## Cl6 Cs2 Zr1 in P-3m1
PET-OMAD-S (machine-learned potential) results
remark: without LO-TO splitting
ω_max(Γ): 314 cm^-1

## O1 Zr4 in Pm-3m
MACE-MPA-0 (machine-learned potential) results
remark: without LO-TO splitting
ω_max(Γ): 351 cm^-1

## Hg1 In4 S1 Sb4 in R3m, -1% uniaxial strain along [1-100]
PBEsol results
remark: without LO-TO splitting
ω_max(Γ): 292 cm^-1

## Hg4 S3 Se3 Zn2 in P3m1, -1.5% biaxial strain in the (0001) plane
PBEsol results
remark: without LO-TO splitting
ω_max(Γ): 320 cm^-1

## Nb5 Zn1 in P-62m
PBEsol results
remark: without LO-TO splitting
ω_max(Γ): 233 cm^-1

## Ag2 Au3 Cu1 in C2/m, +1.5% uniaxial strain along [010]
PBEsol results
remark: without LO-TO splitting
ω_max(Γ): 180 cm^-1

## cubic HfV₂O₇ in Pa-3
PBEsol results
remark: without LO-TO splitting
ω_max(Γ): 1039 cm^-1

## Nb2 Pd3 Zn6 Zr1 in Imm2
PBEsol results
remark: without LO-TO splitting
ω_max(Γ): 234 cm^-1

## Pb5 S2 Sn1 Te4 in Pm
r²SCAN results
remark: without LO-TO splitting
ω_max(Γ): 179 cm^-1

## Sc2AgAl in P4/mmm, on the lattice of Sc2CuAl
PBEsol results
remark: without LO-TO splitting
ω_max(Γ): 314 cm^-1

## S4 Se1 Sn1 in P2/m, at 8 GPa
LDA results
remark: without LO-TO splitting
ω_max(Γ): 359 cm^-1

## Cd1 Ge1 O4 Pb1 in Pmc2₁, on the lattice of CdSnGeO4
r²SCAN results
remark: without LO-TO splitting
ω_max(Γ): 584 cm^-1

## Mg1 Zn1 Zr1 in P4/nmm, +1.2% biaxial strain in the (001) plane
HSE06 results
remark: without LO-TO splitting
ω_max(Γ): 233 cm^-1

## Cd2 Pb2 S3 Te1 in Pm
SevenNet-0 (machine-learned potential) results
remark: without LO-TO splitting
ω_max(Γ): 256 cm^-1

## Co1 Cu1 Hf1 Si2 in I-4m2
MACE-MPA-0 (machine-learned potential) results
remark: without LO-TO splitting
ω_max(Γ): 478 cm^-1

## MnSn2 in Pnnm
PET-OMat-S (machine-learned potential) results
remark: not the ground state; without LO-TO splitting
ω_max(Γ): 239 cm^-1

## ZnAl2O4 spinel in Fd-3m, -3% biaxial strain in the (110) plane
r²SCAN+D3(BJ)-ATM results
remark: without LO-TO splitting
ω_max(Γ): 824 cm^-1
expt.: unstrained ZnAl2O4 (Fd-3m): highest zone-centre phonon 758 cm⁻¹ (single crystal, Raman)

## W3Te4 in P63/m
HSE06 results
remark: without LO-TO splitting
ω_max(Γ): 211 cm^-1

## Li1 O4 P1 Zn1 in I-4, -0.5% uniaxial strain along [100]
PBEsol results
remark: without LO-TO splitting
ω_max(Γ): 1002 cm^-1

## Ni1 Ru1 Sn2 V2 in I-42d
r²SCAN results
remark: without LO-TO splitting
ω_max(Γ): 281 cm^-1

## LaGeN2F in Cmcm, -1.6% uniaxial strain along [100]
PET-OMat-S (machine-learned potential) results
remark: without LO-TO splitting
ω_max(Γ): 925 cm^-1

## In4PAs3 in Pm
GFN1-xTB (tight binding) results
remark: without LO-TO splitting
ω_max(Γ): 326 cm^-1

## Pb7Sn3 in C2/m
r²SCAN results
remark: without LO-TO splitting
ω_max(Γ): 74 cm^-1

## Ba1 Ca3 Cd1 Te5 in Cm
PBEsol results
remark: without LO-TO splitting
ω_max(Γ): 196 cm^-1